GGA-PBEsol run on TiTaCo₆ [Pmm2] finished: magnetic moment = 0.55 μB/atom
HSE03 run on MnCo₃B₂ [Fmm2] finished: magnetic moment = 1.23 μB/atom
GGA-PBEsol run on Eu₂MgZnAl₆ [C222] finished: magnetic moment = 1.39 μB/atom
SCAN run on ilmenite-type NaMnCl₃ finished: magnetic moment = 1.00 μB/atom
HISS run on FeRh₂Al₈, slab model of the (001) surface, thickness: approx. 11 Å, indexing: ordered cell, substitution: Si for outermost Al finished: magnetic moment = 0.23 μB/atom
r²SCAN run on Co₂Pd₂Ni₅, slab model of the (100) surface, thickness: approx. 10 Å, indexing: ordered cell, substitution: Mn for outermost Co finished: magnetic moment = 1.15 μB/atom
GGA-PBEsol run on TiCrAl₄Ga₂ [P4/mmm] finished: magnetic moment = 0.18 μB/atom
GGA-PBEsol run on NbCrSi [P6̄2m], (101̄0) face, slab thickness = 11.4 Å finished: magnetic moment = 0.23 μB/atom
LDA run on LaCo2GeN [Cmcm] finished: magnetic moment = 0.18 μB/atom
r²SCAN run on CeSb [Fm-3m] finished: magnetic moment = 0.49 μB/atom [observed: saturation moment per atom 1 μB (field-aligned paramagnetic phase above the 1/3 plateau, single crystal, SQUID magnetometry)]
LDA run on FeB [Cmcm] finished: magnetic moment = 0.51 μB/atom [observed: FeB (FeB type, Pnma): saturation moment per atom 0.56 μB (bulk magnetic measurements)]
WC run on CoPt₂Pd [R3̄m] finished: magnetic moment = 0.73 μB/atom
r²SCAN run on ZrRuFeSn [F-43m], (110) surface, 6.7 Å film (remark: doubtful) finished: magnetic moment = 0.49 μB/atom
vdW-DF-cx run on TiVMn₂S₈ [P1̄] finished: magnetic moment = 0.55 μB/atom
LDA run on CoNi₃ [P4/mmm], (110) face, slab thickness = 6.9 Å finished: magnetic moment = 0.90 μB/atom
GGA-PBEsol run on UPtIn [P6̄2m] finished: magnetic moment = 0.72 μB/atom [observed: saturation moment per atom 0.0833 μB (Fe2P type, polycrystal, 4.2 K, spontaneous moment)]
r²SCAN run on Cr₂As [P4/nmm], (100) face, slab thickness = 7.0 Å finished: magnetic moment = 1.34 μB/atom
GGA-PBEsol run on Mg₄MnPd₅ [P4/mmm], (110) face, slab thickness = 8.5 Å (remark: not the ground state) finished: magnetic moment = 0.45 μB/atom
GGA-PBEsol run on CrPd₃Cu₃ [P6₃/m], (0001) face, slab thickness = 6.6 Å (remark: not the ground state) finished: magnetic moment = 0.56 μB/atom
r²SCAN+rVV10 run on Ni₃Cu [P4/mmm], (110) face, slab thickness = 7.0 Å finished: magnetic moment = 0.52 μB/atom
GGA-PBEsol run on MnSe [P63mc], (10-10) surface, 14.3 Å film (remark: not the ground state; doubtful: the k-mesh, or the interpolation on it, may be too coarse) finished: magnetic moment = 2.47 μB/atom
LDA run on Co₄Zn [I4/m] finished: magnetic moment = 1.14 μB/atom
MS1 run on NaFeGe₂O₆ [C2/c] (remark: not the ground state) finished: magnetic moment = 0.50 μB/atom
GGA-PBEsol run on Ti₄WMn₅ [P4/mmm] finished: magnetic moment = 0.16 μB/atom
HISS run on Pt₅Ni [P6̄2m], (101̄0) face, slab thickness = 16.3 Å (remark: doubtful: the run may have ended in a false, metastable or unconverged electronic or spin state) finished: magnetic moment = 0.63 μB/atom
GGA-PBEsol run on TaFeB₄ [P6/mmm], (112̄0) face, slab thickness = 4.6 Å finished: magnetic moment = 0.17 μB/atom
WC run on Ba2Ca2MnCoN4 [Cm] finished: magnetic moment = 0.30 μB/atom
WC run on LaCo₂AsN [Cmcm] finished: magnetic moment = 0.32 μB/atom
HSE06 run on Mn₂FePtNi₄Pd₄ [P1] finished: magnetic moment = 1.39 μB/atom
r²SCAN+rVV10 run on CoNi₂Zn [I4/mmm] finished: magnetic moment = 0.70 μB/atom
HSE06 run on VOCl [Pmmn], two-dimensional (2D) nanosheet, 2-layer stack finished: magnetic moment = 0.67 μB/atom
r²SCAN run on SrRuOsO₆ [P312], (112̄0) face, slab thickness = 7.9 Å (remark: doubtful) finished: magnetic moment = 0.07 μB/atom